According to DFT-PBEsol, CsCl-type HfCo (at 12 GPa) (remark: not the ground state; doubtful) has a net magnetic moment μ of 0.00 μ_B/atom.

According to DFT-PBE, 2H-CuAlO2 has an a of 2.884 Å, a c-axis lattice parameter of 11.41 Å, a mass per unit volume of 4.951 g/cc and an average distance from each atom to its closest neighbor of 1.894 Å. When CuAlO2 (P63/mmc) is measured, a = 2.858, c = 11.293 Å (diffraction). When CuAlO2 (rhombohedral, R-3m) is measured, the density is 5.104 g/cm³ (X-ray).